Computed values

compound; space group; system; functional; result; experiment
SnZrO3; Pm-3m, No. 221; started as Pm-3m; PBEsol; "a 4.128 Å; mass density 6.090 g/cm3; average distance from each atom to its closest neighbor 2.235 Å; minimum distance from Sn to any other atom 2.919 Å"; -
Ti2CdPb; Pmmm; -1.5% biaxial strain in the (001) plane; PBE; "a 3.038 Å; lattice parameter b 4.173 Å; unit-cell parameter c 6.159 Å; mass density 8.834 g/cm3; average distance from each atom to its closest neighbor 2.985 Å; minimum distance from Pb to its nearest neighbors 3.035 Å"; -
ordered MoSe0.5Te1.5; P3m1, No. 156; +1% uniaxial strain along [11-20]; rev-vdW-DF2; "a 3.478 Å; unit-cell parameter c 13.77 Å; mass density 7.479 g/cm3; average distance from each atom to its closest neighbor 2.669 Å; minimum distance from Se to its nearest neighbors 2.567 Å; maximum distance from Se to its first-shell neighbors 2.575 Å"; -
Sr2CuO3 (distrontium cuprate); Immm, No. 71; +0.75% uniaxial strain along [010]; r²SCAN; "a 3.510 Å; lattice parameter b 3.962 Å; unit-cell parameter c 12.60 Å; mass density 5.434 g/cm3; average distance from each atom to its closest neighbor 2.138 Å; minimum distance from Cu to its nearest neighbors 1.942 Å"; Sr2CuO3 (orthorhombic, linear Cu-O chains, Immm): a = 12.709, b = 3.914, c = 3.499 Å (powder X-ray diffraction, on the paper's own axes)
InAlO3; P63/mmc, No. 194; at 3 GPa; PBEsol; "a 3.240 Å; unit-cell parameter c 11.85 Å; mass density 5.853 g/cm3; average distance from each atom to its closest neighbor 1.930 Å"; -
InGaO3; Cm, No. 8; +3% biaxial strain in the (100) plane; PBE; "a 12.05 Å; lattice parameter b 3.323 Å; unit-cell parameter c 6.640 Å; mass density 6.073 g/cm3; average distance from each atom to its closest neighbor 1.987 Å; minimum distance from Ga to its nearest neighbors 1.909 Å"; -
NbVO5; Pmn21, No. 31; -1% uniaxial strain along [010]; r²SCAN; "a 3.704 Å; lattice parameter b 3.965 Å; unit-cell parameter c 12.38 Å; mass density 4.089 g/cm3; average distance from each atom to its closest neighbor 1.769 Å; minimum distance from Nb to its nearest neighbors 1.778 Å"; -
W2AlN3; Immm, No. 71; at 8 GPa; PBEsol; "a 2.808 Å; lattice parameter b 4.126 Å; unit-cell parameter c 9.553 Å; mass density 13.11 g/cm3; average distance from each atom to its closest neighbor 2.014 Å"; -
MnS2 (manganese disulfide); Fd-3m, No. 227; -; PBEsol; "a 9.360 Å; mass density 3.857 g/cm3; average distance from each atom to its closest neighbor 2.304 Å; minimum distance from Mn to its nearest neighbors 2.304 Å; maximum distance from Mn to its first-shell neighbors 2.304 Å"; MnS2 (cubic, Pa-3): density 3.463 g/cm³
W8SiCN6; Fmm2, No. 42; -1% uniaxial strain along [100]; PBEsol; "a 5.757 Å; lattice parameter b 5.831 Å; unit-cell parameter c 20.43 Å; mass density 15.45 g/cm3; average distance from each atom to its closest neighbor 2.192 Å; minimum distance from C to its nearest neighbors 2.259 Å"; -
RuPdNi2Ge4; Pm, No. 6; -2.25% biaxial strain in the (001) plane; PBEsol; "a 5.550 Å; lattice parameter b 3.149 Å; unit-cell parameter c 6.370 Å; mass density 9.179 g/cm3; average distance from each atom to its closest neighbor 2.391 Å; minimum distance from Ni to its nearest neighbors 2.398 Å"; -
Li3TlTe3; Pm-3m, No. 221; +0.5% biaxial strain in the (111) plane; PBE; "a 6.032 Å; mass density 4.601 g/cm3; average distance from each atom to its closest neighbor 3.016 Å; minimum distance from Tl to its nearest neighbors 3.016 Å; maximum distance from Tl to its first-shell neighbors 3.016 Å; strain perpendicular to the (111) plane -0.672 %"; -